Computed values

Task: estimate the PBE result for NaCrNbS4 (space group No. 10).
Answer: V/N 20.6 Å³/atom

Task: estimate the PBEsol result for hcp Cu.
Answer: V/N 11.4 Å³/atom
In the lab, Cu (Fm-3m) shows a volume of 11.49 Å³/atom (180 K, diffraction).

Task: estimate the PBE result for Pb2SnTiO6 (space group No. 123).
Answer: V/N 13.3 Å³/atom

Task: estimate the MACE-MPA-0 (machine-learned potential) result for LiAlTe2 (space group No. 160).
Answer: V/N 30.1 Å³/atom

Q: What does PBEsol give for Co3Fe5 (space group No. 35) (at 12 GPa)?
A: The V/N is 10.3 Å³/atom.

Q: What does LDA give for ordered Zr0.25Ti0.75O2 (space group No. 12) (+2% biaxial strain parallel to (001))?
A: The V/N is 10.8 Å³/atom.

Q: What does PBE+D3(BJ) give for SbTaS2Se2 (space group No. 187) (-1% [11-20] uniaxial strain)?
A: The V/N is 21.7 Å³/atom.

Task: estimate the r2SCAN result for ordered Sn0.125Ge0.125Si0.75 (space group No. 160) (at 3 GPa).
Answer: V/N 21.4 Å³/atom